## beta-trisilicon tetranitride, -1.5% uniaxial strain along [11-20]
DFT-PBEsol results
lowest optical phonon at the zone centre (negative if imaginary): 168.1 cm⁻¹
mean electronic relative permittivity: 4.312
long-wavelength refractive index (mean over directions): 2.076
experiment: unstrained Si3N4 (P63/m): electronic permittivity = 4; unstrained Si3N4 (β, P63/m): refractive index = 2.02 (single crystal, at 589 nm, in the basal plane, immersion)

## cubic double perovskite Sr2MnTeO6
DFT-PBEsol results
remark: not the ground state
shear modulus (Hill average): 60.51 GPa
Young's modulus (Hill average): 158.7 GPa
elastic constant C11: 201.4 GPa
elastic constant C12: 109.8 GPa
elastic constant C44: 72.93 GPa
highest zone-centre vibration of the computed cell: 609.8 cm⁻¹

## CuHg2BS4 (#82), +1.5% uniaxial strain along [100]
DFT-HSE06 results
calculated smallest direct gap: 1.254 eV
energy relative to the unstrained cell: 0.858 meV/atom
uniaxial stress, positive in tension: 0.955 GPa

## Cu2MgGeTe4 (#82)
PBEsol0 results
volume: 27.7 Å³ per atom

## PdAgZn2 (Fm-3m)
AM05 results
volume: 14.3 Å³ per atom

## Co2PdPt5 (#139)
PET-OMat-S (machine-learned potential) results
shear modulus (Hill average): 78.40 GPa
Young's modulus (Hill average): 209.1 GPa
highest zone-centre vibration of the computed cell: 225.4 cm⁻¹
Poisson's ratio (Hill average): 0.333
longitudinal speed of sound in a polycrystal: 4.283 km/s
transverse speed of sound in a polycrystal: 2.142 km/s

## Zr3MoPt2 (P4/mmm)
PET-OMat-S (machine-learned potential) results
lowest optical phonon at the zone centre (negative if imaginary): 56.28 cm⁻¹

## Zn2Cd2OTe3 (#5)
MACE-MPA-0 (machine-learned potential) results
bulk modulus: 49 GPa